Compound  Symmetry  Theory  B0 [GPa]  measured
CaSn₄  Cmcm  r2SCAN  47  -
ordered Hf₃Te₁.₅S₀.₅  P4mm  PBEsol  66  -
Li₂Ba₃Zr(PO₄)₄  P3̄  r2SCAN  54  -
VBO₄  P2/c  r²SCAN+U  27  -
Ti₂Ag₅B₂  P3̄m1  r2SCAN  123  -
BPH₄  P2₁2₁2₁  r²SCAN+rVV10  9  -
Cu₂TiTe₃  Pmmn  r²SCAN+rVV10  25  -
AcIn₃  Pm3̄m  PBEsol  53  -
ordered Sn₀.₅Ge₀.₅Te  P6₃mc  r²SCAN+rVV10  30  -
CaMgSn₃O₈  P6₃mc  r2SCAN  118  -
SbAsSe₃  P2₁/c  r²SCAN+rVV10  20  -
Sc₂W₄Si₃C₃  C2/m  r2SCAN  209  -
VW₇  Im3̄m  r²SCAN+rVV10  312  -
HfZr₂TiO₈  P1̄  r2SCAN  229  -
tetragonal lanthanum vanadate  -  r²SCAN+U  115  LaVO4 (I41/amd): bulk modulus 93 GPa (nanostructure, high-pressure XRD)
Mg₄NiO₅  P3̄m1  r²SCAN+U  174  -
CuAl4  P4/nmm  r2SCAN  100  -
Pb5Bi4SnGeTe13  P1  r2SCAN  26  -
MoO₂F  P6₃/m  r²SCAN+U  27  -
Li2CuVSe4  P-42m  r2SCAN  16  -
Nb₅P₃  I4/mcm  PBEsol  221  -
Ir₅Al₃  P4/mmm  r2SCAN  268  -
TiTa₃N₄  P6̄m2  PBEsol  334  -
PrCuO2  R-3m  r²SCAN+rVV10  117  -